First-principles data

Cd6Sn2S4Te3Se [Fmm2] by GGA-PBEsol => formation energy per atom -0.4 eV per atom
tetradymite-type Sb2SeTe2 [R-3m], Bi_Sb, substituted fraction x = 1/14 by HSE06+D3(BJ) => theoretical widest DOS gap near the Fermi level E_F 0.491 eV, theoretical energy gap between occupied and unoccupied states 0.491 eV [measured: undoped Sb2SeTe2 (R-3m): band gap = 0.34 eV (296 K, optical transmission)]
intermetallic Ti4TaRu3Cu2 [Cm], neutral Ti_Ru (next to 3 Ta and 5 Ti), 30-atom simulation cell by HISS => electronic DOS in a window of about ±0.4 eV centered on the Fermi energy 0.550 states/eV per atom
lithium beryllium nitride (LiBeN) [P2_1/c], (001) slab, film thickness 9.4 Å by r2SCAN+D3(BJ)-ATM => surface energy σ 2.9 J/m^2